Computed values

compound  space group  system  measured  functional  remark  result
Ge₂ZrSnO₆  #160  +2% biaxial strain in (101̄0), no Poisson relaxation  -  LDA  doubtful  directional harmonic mean hole mass ⟨1/mh*⟩⁻¹ 2.039 mₑ
Sr₂HfPbO₆  #123  -  -  MACE-MPA-0+D3(BJ) (machine-learned potential)  -  volume 14.6 Å³/atom
copper iodide  -  freestanding sheet, uniaxial strain εyy = -3%, y in-plane and ⊥ shortest lattice vector  -  HSEsol  -  valence band maximum below the vacuum level 5.69 eV
Sr2SnPbO6  P4mm  -  -  SevenNet-0 (machine-learned potential)  -  min. optical phonon freq. at Γ (imag. as negative) 38.71 cm-1
antifluorite Li2S  Fm-3m  -  -  PBE  -  calculated Eg 3.40 eV
HfZr₂NbO₈  #25  +3.6% biaxial strain in (001), no Poisson relaxation  -  PBE  -  calculated Eg 0.00 eV
GaAl₂As₃  #44  -  -  GFN1-xTB (tight binding)  -  bulk modulus B0 63 GPa
Al₄PAs₃  #25  biaxial ε∥ = -2.4%, (001) plane  -  GFN1-xTB (tight binding)  -  energy difference ΔE with respect to the unstrained lattice 7.093 meV atom⁻¹; mean in-plane stress (negative in compression) -2.286 GPa
Au₄InBi  #146  uniaxial strain ∥ [0001]: -1.5%  -  PBEsol  -  min. optical phonon freq. at Γ (imag. as negative) -27.09 cm-1
ZrNb3  P2/m  -  -  PBEsol  -  D(E) averaged from about 0.2 eV below to about 0.2 eV above EF 1.522 states/eV per atom; ⟨vF⟩ 3.518 10⁵ m/s
gamma-magnesium hydride  #60  biaxial ε∥ = +2%, (001) plane  -  GW (G0W0@PBEsol)  -  calculated minimum direct band gap 5.513 eV
Cs₂RbI₃  #139  uniaxial strain ∥ [001]: +3%  -  WC  -  calculated Eg 3.86 eV
CuTaO3  Cmcm  -  -  r2SCAN+rVV10  doubtful: it relaxed to a cell whose proportions differ from the given one's by over 8%  formation enthalpy -2.12 eV atom⁻¹
MoWS₄  #187  biaxial ε∥ = -2%, (0001) plane  -  PBE+D3(BJ)  -  energy difference ΔE with respect to the unstrained lattice 13.64 meV atom⁻¹; mean in-plane stress (negative in compression) -6.329 GPa
SnPtS₂Se₂  #10  -  -  PBEsol  doubtful: it includes the strain energy of another functional's geometry  formation enthalpy -0.43 eV atom⁻¹
Mn₃Fe₃Ga₂  #12  -  -  PET-OMat-S (machine-learned potential)  -  volume 12.2 Å³/atom
SrGd2AlP3  Cmce  -  -  PBE+U  -  unit-cell edge length a 18.46 angstrom; lattice parameter b 6.038 angstrom; lattice constant c 11.93 angstrom
Al₂Cu  #139  uniaxial strain ∥ [100]: +1%  unstrained Al2Cu (I4/mcm): volume 14.96 Å³/atom (diffraction)  PBEsol  -  volume 14.3 Å³/atom
AlSc₄N₅  #166  biaxial ε∥ = +1%, (0001) plane  -  PET-OMat-S (machine-learned potential)  -  volume 11.1 Å³/atom
Y₃C₂Br  #164  +1.5% biaxial strain in (0001), no Poisson relaxation  -  LDA  -  mean nearest-neighbour distance 2.543 angstrom; minimum first-shell coordination distance d_min of Br 3.080 angstrom; longest Br–X distance (X = first-shell neighbor) 3.080 angstrom
gadolinium oxyselenide  #164  uniaxial strain ∥ [0001]: -1.2%  unstrained Gd2O2Se (P-3m1): volume 17.81 Å³/atom (diffraction)  PBE  -  volume 18.2 Å³/atom
Sc₂In₂GaN₅  #160  uniaxial strain ∥ [0001]: +1%  -  PBEsol  -  volume 11.4 Å³/atom
Fe₂Si₅  #123  biaxial ε∥ = -1.5%, (001) plane  -  PBE  -  D(E) averaged from about 0.4 eV below to about 0.4 eV above EF 0.359 states/eV per atom; energy difference ΔE with respect to the unstrained lattice 6.458 meV atom⁻¹; mean in-plane stress (negative in compression) -5.423 GPa
SnPbSSe  R3m  -  -  LDA  -  volume 25.0 Å³/atom